CAM-B3LYP gives silver aluminum gallium sulfide (Ag3Al2GaS6) in P31m a volume per atom of 19 Å^3/atom.
PET-OMAD-S+D3(BJ) (machine-learned potential) gives Cd3S2Te in C2/c a volume per atom of 21 Å^3/atom.
GGA-PBEsol predicts that the La-Rh-Ga compound LaRhGa in P-62m has a volume per atom of 20 Å^3/atom.
r²SCAN gives molybdenum cobalt nickel germanide (Mo4CoNi3Ge4) in Pm a volume per atom of 13 Å^3/atom.
rev-vdW-DF2 predicts that GeSb2Se4 in Cm has a volume per atom of 26 Å^3/atom.
r²SCAN+D3(BJ) gives scandium telluride (ScTe3) in P21/m a volume per atom of 28 Å^3/atom.
SevenNet-0 (machine-learned potential) predicts that the Hf-Ta-Cr compound HfTaCr in Imma has a volume per atom of 17 Å^3/atom.
PET-MAD-S 1.6 (machine-learned potential) gives the Ca-Pd-Sn compound CaPdSn2 in Cmcm a volume per atom of 23 Å^3/atom.
MACE-MPA-0+D3(BJ) (machine-learned potential) gives InSeS in Cm a volume per atom of 24 Å^3/atom.
optB88-vdW predicts that LuTlPo2 in R-3m has a volume per atom of 36 Å^3/atom.
HSE predicts that MgZnTe2 in Pmn21 has a volume per atom of 31 Å^3/atom.
r²SCAN predicts that the Nb-Ir compound NbIr5 in P2/m has a volume per atom of 15 Å^3/atom.
r²SCAN gives the Pd-Cu-Sn compound PdCuSn in I4/mmm a volume per atom of 17 Å^3/atom.
GGA-PBEsol gives the Pd-Cu compound Pd4Cu in Fmmm a volume per atom of 14 Å^3/atom.
r²SCAN gives Ti10B5CSi4 in Pm a volume per atom of 13 Å^3/atom.
r²SCAN+D3(BJ) gives SrCuZn in P-62m a volume per atom of 22 Å^3/atom.
SevenNet-l3i5+D3(BJ) (machine-learned potential) predicts that BiLaO2I2 in P4mm has a volume per atom of 26 Å^3/atom.
HSE predicts that the Ca-La-Rh-Sn compound CaLaRh2Sn4 in P-1 has a volume per atom of 23 Å^3/atom.
r²SCAN predicts that Cu6InSn in P-6m2 has a volume per atom of 14 Å^3/atom.
r²SCAN+rVV10 gives strontium lanthanum cobalt oxide (SrLaCo2O5) in P4/mmm a volume per atom of 12 Å^3/atom.
PET-OMat-S (machine-learned potential) gives Y2Ag2Te3S in Cm a volume per atom of 28 Å^3/atom.
MACE-MPA-0 (machine-learned potential) predicts that Sc5Ni4Zn in P4/mmm has a volume per atom of 16 Å^3/atom.
r²SCAN predicts that lanthanum antimonide (La2Sb) in Pnma has a volume per atom of 32 Å^3/atom. In experiments on La2Sb (I4/mmm), the volume is 32.32 Å³/atom (diffraction).
MACE-MPA-0 (machine-learned potential) predicts that SnSi5Ge8 in Cm has a volume per atom of 23 Å^3/atom.
MACE-MPA-0 (machine-learned potential) gives the Sc-Pd-Ga compound ScPdGa in Pnma a volume per atom of 18 Å^3/atom.
PET-MAD-S 1.6 (machine-learned potential) gives ordered Cs1.5K0.25Na0.25S in I-42m a volume per atom of 42 Å^3/atom.
r²SCAN predicts that Fr3FeF6 in Fm-3m has a volume per atom of 22 Å^3/atom.
SevenNet-0 (machine-learned potential) predicts that SnHgAg2STe3 in Cm has a volume per atom of 32 Å^3/atom.
MACE-MPA-0 (machine-learned potential) predicts that magnesium iridium gallium germanide (Mg3IrGa3Ge2) in P-62m has a volume per atom of 18 Å^3/atom.
GGA-PBEsol predicts that platinum silver oxide (PtAgO2) in P2/m has a volume per atom of 13 Å^3/atom.
r²SCAN gives strontium rhodium gold carbide (Sr2RhAuC) in P4/mmm a volume per atom of 23 Å^3/atom.
r²SCAN gives Au6Cu5 in Immm a volume per atom of 15 Å^3/atom.